First-principles data

TaN in No. 194 by PBEsol (remark: doubtful) -> mean Fermi velocity ⟨v_F⟩ 5.017 10⁵ m/s
rhombohedral PbZrO₃ in No. 160 by PBE -> mass density 7.691 g/cc, average nearest-neighbour interatomic distance 2.115 Å, length of lattice vector a 5.921 Å, lattice constant c 7.389 Å, minimum Pb–neighbor distance d_min 2.433 Å; vs measured: PbZrO3 (Pbam): density 8.3 g/cm³
Zr₃GeO₈ in No. 65 by PBE -> polycrystalline transverse sound velocity 4.259 km/s, elastic Debye temperature θ_D 613.4 K
TiIn in No. 123 by MACE-MPA-0 (machine-learned potential) -> energy relative to the CuPt-type phase -153.7 meV per atom
AgI in Fm-3m by GFN1-xTB (tight binding) (remark: without LO-TO splitting) -> highest optical phonon frequency at Γ 52 1/cm; vs measured: AgI (P63mc): highest zone-centre phonon 112 cm⁻¹ (nanostructure, Raman scattering)
ordered Cd₀.₈Zn₀.₂Te in No. 44, -3% equibiaxial strain in (001) by bond-order (force field) -> mean atomic volume 31.7 A^3/atom
NaMgBO₃ in No. 15, +0.5% axial strain in the [100] direction by PBE -> min. optical phonon freq. at Γ (imag. as negative) 48.30 1/cm, ε_∞ (isotropic average) 2.704, directionally averaged long-wavelength refractive index 1.644
rock-salt CoO in No. 225 by MS2 (remark: not the ground state) -> magnetization M 1.29 μ_B/atom
ordered AlP₀.₅As₀.₅ in No. 160 by r2SCAN -> min. optical phonon freq. at Γ (imag. as negative) 96.12 1/cm
Cd₆S₃Se₂Te in No. 157, +1.5% axial strain in the [1-100] direction by PBE -> strain averaged over the two transverse directions -0.519 %
lithium niobite (LiNbO₂), under 3 GPa by r2SCAN -> conduction-band effective mass 1.63 m_e
ordered Ge₀.₂₅Si₀.₇₅O₂ in No. 12, +2% equibiaxial strain in (100) by r2SCAN (remark: without LO-TO splitting) -> highest optical phonon frequency at Γ 905 1/cm
YScN₂ in No. 123 by PBE (remark: doubtful: it includes the strain energy of another functional's geometry) -> formation energy -1.73 eV/atom
HfSnS₄ in No. 164 by LDA -> calculated minimum direct energy gap 1.456 eV
Co₃Ni₂Ru in No. 164 by PBE -> mass density 9.486 g/cc, average nearest-neighbour interatomic distance 2.499 Å, length of lattice vector a 2.546 Å, lattice constant c 12.32 Å, mean bond length between the Ru site and its 12 nearest neighbours 2.570 Å
ordered Sn₀.₂₅Ge₀.₂₅Si₀.₅O₂ in No. 1, +1.6% strain along the [001] axis, no transverse cell relaxation by PBE -> calculated minimum direct energy gap 2.876 eV
NaAlTe₂ in No. 156 by SevenNet-0 (machine-learned potential) -> second-order elastic constant C44 2.07 GPa, Poisson's ratio (Hill) 0.386, longitudinal acoustic velocity (polycrystalline average) 2.574 km/s, polycrystalline transverse sound velocity 1.111 km/s, elastic Debye temperature θ_D 113.7 K
TiCr3O6 in R3 by vdW-DF-cx -> Fermi-level density of states 0.384 states/eV per atom, spin polarization ratio near the Fermi energy -100 %, largest atomic spin magnetic moment 2.549 μB
InGa₂PSb₂ in No. 119 by PBE (remark: doubtful: it includes the strain energy of another functional's geometry) -> formation energy -0.14 eV/atom
Hf₃VCN₃ in No. 107 by MACE-MPA-0 (machine-learned potential) -> bulk modulus 262 GPa
B11 TiAg by LDA (remark: without LO-TO splitting) -> highest optical phonon frequency at Γ 313 1/cm
LiZnB2 in P-6m2 by PBE -> length of lattice vector a 3.872 Å, lattice constant c 3.216 Å, mass density 3.735 g/cc, average nearest-neighbour interatomic distance 1.922 Å, minimum first-shell coordination distance d_min of Zn 2.236 Å, longest center-to-vertex distance in the Zn coordination polyhedron 2.236 Å
BaSr₂O₃ in No. 164, -2% axial strain in the [0001] direction by PBEsol -> energy relative to the unstrained structure 2.820 meV per atom, uniaxial stress (+ tensile, − compressive) -2.333 GPa
GeSi₂N₄ in No. 6, -3% equibiaxial strain in (100) by PBEsol -> longest center-to-vertex distance in the N coordination polyhedron 1.820 Å, strain component in the direction normal to (100) 2.374 %